First-principles data

* Pb₂CGe [Cm, No. 8], biaxially strained by -1% in the (100) plane: GGA-PBEsol length of lattice vector a 13.98 Å, b lattice parameter 3.585 Å, cell parameter along the c axis 11.35 Å, density 8.835 g/cm3, average distance from each atom to its closest neighbor 2.414 Å, shortest C–neighbor distance in the first coordination shell 2.235 Å
* SnSSe [Cm]: r2SCAN+D3(BJ) length of lattice vector a 13.79 Å, b lattice parameter 3.745 Å, cell parameter along the c axis 8.953 Å, density 5.142 g/cm3, average distance from each atom to its closest neighbor 2.613 Å, cell angle beta (conventional cell) 105.7 deg
* wurtzite magnesium telluride, biaxially strained by -2% in the (112̄0) plane: GGA-PBEsol length of lattice vector a 4.521 Å, cell parameter along the c axis 7.266 Å, density 3.841 g/cm3, average distance from each atom to its closest neighbor 2.768 Å, shortest Mg–neighbor distance in the first coordination shell 2.768 Å, largest Mg–ligand distance in the first coordination shell 2.780 Å [measured: unstrained MgTe (wurtzite, P63mc): a = 4.54, c = 7.39 Å (298 K), density 3.86 g/cm³ (calculated (X-ray) density)]
* ordered Si₀.₃₇₅Ge₀.₆₂₅ [P4̄3m, No. 215]: GGA-PBE length of lattice vector a 5.649 Å, density 4.122 g/cm3, average distance from each atom to its closest neighbor 2.441 Å, shortest Si–neighbor distance in the first coordination shell 2.436 Å, largest Si–ligand distance in the first coordination shell 2.436 Å
* Bi₂TiS₆ [Fdd2, No. 43], biaxially strained by +1.5% in the (001) plane: GGA-PBE length of lattice vector a 7.482 Å, b lattice parameter 17.24 Å, density 3.312 g/cm3, average distance from each atom to its closest neighbor 2.252 Å, shortest Bi–neighbor distance in the first coordination shell 2.510 Å, largest Bi–ligand distance in the first coordination shell 2.715 Å
* HfTiN2 [P-6m2], +1% uniaxial strain along [1-100]: GGA-PBEsol length of lattice vector a 3.050 Å, cell parameter along the c axis 5.216 Å, density 10.11 g/cm3, average distance from each atom to its closest neighbor 2.166 Å, shortest Hf–neighbor distance in the first coordination shell 2.213 Å, largest Hf–ligand distance in the first coordination shell 2.225 Å
* IrRu₂HfO₈ [Pmmm, No. 47], biaxially strained by +1.5% in the (100) plane: GGA-PBE length of lattice vector a 3.140 Å, b lattice parameter 6.634 Å, cell parameter along the c axis 6.654 Å, density 8.397 g/cm3, average distance from each atom to its closest neighbor 2.013 Å, shortest Ir–neighbor distance in the first coordination shell 1.999 Å
* ZrHf₂S₆ [R3̄, No. 148]: PBE+D3(BJ) length of lattice vector a 6.252 Å, cell parameter along the c axis 17.23 Å, density 5.471 g/cm3, average distance from each atom to its closest neighbor 2.538 Å, shortest Hf–neighbor distance in the first coordination shell 2.535 Å, largest Hf–ligand distance in the first coordination shell 2.536 Å
* Cd₅PbS₃Se₃ [Cm, No. 8]: GGA-PBEsol length of lattice vector a 15.41 Å, b lattice parameter 4.279 Å, cell parameter along the c axis 10.29 Å, density 5.508 g/cm3, average distance from each atom to its closest neighbor 2.571 Å, cell angle beta (conventional cell) 101.6 deg
* ordered W₀.₅Mo₀.₅N [P3̄m1, No. 164]: GGA-PBEsol length of lattice vector a 2.827 Å, cell parameter along the c axis 5.696 Å, density 12.96 g/cm3, average distance from each atom to its closest neighbor 2.163 Å
* VNbTa₂O₁₀ [Pm, No. 6]: LDA length of lattice vector a 6.073 Å, b lattice parameter 3.721 Å, cell parameter along the c axis 7.108 Å, density 6.893 g/cm3, average distance from each atom to its closest neighbor 1.869 Å, cell angle beta (conventional cell) 93.06 deg
* NiScSr₂O₅ [Ima2, No. 46]: PBE+U length of lattice vector a 15.18 Å, b lattice parameter 5.953 Å, cell parameter along the c axis 5.753 Å
* ordered Sn₀.₂₅Si₀.₇₅O₂ [Cmmm, No. 65], biaxially strained by +1% in the (001) plane: GGA-PBE length of lattice vector a 6.155 Å, b lattice parameter 6.353 Å, cell parameter along the c axis 5.673 Å, density 4.955 g/cm3, average distance from each atom to its closest neighbor 1.821 Å, shortest O–neighbor distance in the first coordination shell 1.774 Å
* Ti₂PbBaO₆ [P4/mmm, No. 123], biaxially strained by -2.25% in the (001) plane: GGA-PBEsol length of lattice vector a 3.862 Å, cell parameter along the c axis 8.033 Å, density 7.431 g/cm3, average distance from each atom to its closest neighbor 2.107 Å, shortest Ti–neighbor distance in the first coordination shell 1.931 Å, largest Ti–ligand distance in the first coordination shell 2.036 Å
* NaMoCs₂F₆ [Fm3̄m, No. 225]: GGA-PBE length of lattice vector a 8.999 Å, density 4.545 g/cm3, average distance from each atom to its closest neighbor 2.337 Å, shortest Mo–neighbor distance in the first coordination shell 2.083 Å, largest Mo–ligand distance in the first coordination shell 2.083 Å
* AgCuRu [I4mm, No. 107]: GGA-PBEsol length of lattice vector a 2.621 Å, cell parameter along the c axis 12.05 Å, density 10.93 g/cm3, average distance from each atom to its closest neighbor 2.613 Å, shortest Ag–neighbor distance in the first coordination shell 2.621 Å, largest Ag–ligand distance in the first coordination shell 2.860 Å
* Fe₄Ba₂P₃Br₃ [Amm2, No. 38], ε_[100] = +1.5%, uniaxial: GGA-PBEsol length of lattice vector a 5.252 Å, b lattice parameter 7.667 Å, cell parameter along the c axis 13.20 Å, density 5.189 g/cm3, average distance from each atom to its closest neighbor 2.467 Å, shortest P–neighbor distance in the first coordination shell 2.228 Å
* scheelite lanthanum orthoniobate, biaxially strained by -0.75% in the (001) plane: GGA-PBE length of lattice vector a 5.388 Å, cell parameter along the c axis 11.81 Å, density 5.732 g/cm3, average distance from each atom to its closest neighbor 1.977 Å, shortest O–neighbor distance in the first coordination shell 1.873 Å, largest O–ligand distance in the first coordination shell 1.873 Å [measured: unstrained LaNbO4 (monoclinic, C2/c): density 5.906 g/cm³ (powder, X-ray density, XRD unit cell)]
* YbC₆ [P6₃/mmc, No. 194]: GGA-PBEsol length of lattice vector a 4.324 Å, cell parameter along the c axis 8.722 Å, density 5.764 g/cm3, average distance from each atom to its closest neighbor 1.609 Å [measured: a = 4.32, c = 9.14 Å (stage-1 graphite intercalation compound, A-alpha-A-beta stacking)]
* In₂TaScAs₂ [F222, No. 22], biaxially strained by +2.25% in the (001) plane: GGA-PBEsol length of lattice vector a 5.439 Å, b lattice parameter 9.324 Å, cell parameter along the c axis 9.237 Å, density 8.584 g/cm3, average distance from each atom to its closest neighbor 2.787 Å, shortest As–neighbor distance in the first coordination shell 2.787 Å
* cobalt monoboride [Pnma, No. 62]: r²SCAN length of lattice vector a 5.116 Å, b lattice parameter 3.044 Å, cell parameter along the c axis 3.886 Å, density 7.654 g/cm3, average distance from each atom to its closest neighbor 1.951 Å [measured: a = 5.243, b = 3.037, c = 3.948 Å (diffraction, on the paper's own axes), density 7.32 g/cm³ (orthorhombic)]
* CsCl-type AuMg, under an applied pressure of 12 GPa: GGA-PBEsol length of lattice vector a 3.149 Å, density 11.76 g/cm3, average distance from each atom to its closest neighbor 2.727 Å, shortest Mg–neighbor distance in the first coordination shell 2.727 Å, largest Mg–ligand distance in the first coordination shell 2.727 Å, change in cell volume -9.561 % [measured: AuMg (CsCl type, Pm-3m) at ambient pressure: a = 3.259 Å]
* hexagonal Laves phase Co₃Mn₂Ge [P6₃/mmc, No. 194]: GGA-PBE length of lattice vector a 4.788 Å, cell parameter along the c axis 7.655 Å [measured: a = 4.803, c = 7.739 Å (λ1, MgZn2 type)]
* Ag₅Ba [P6/mmm, No. 191], biaxially strained by -1.6% in the (0001) plane: GGA-PBEsol length of lattice vector a 5.641 Å, cell parameter along the c axis 4.640 Å, density 8.789 g/cm3, average distance from each atom to its closest neighbor 2.898 Å, shortest Ba–neighbor distance in the first coordination shell 3.257 Å, largest Ba–ligand distance in the first coordination shell 3.652 Å [measured: unstrained Ag5Ba (D2d, P6/mmm): a = 5.71, c = 4.64 Å]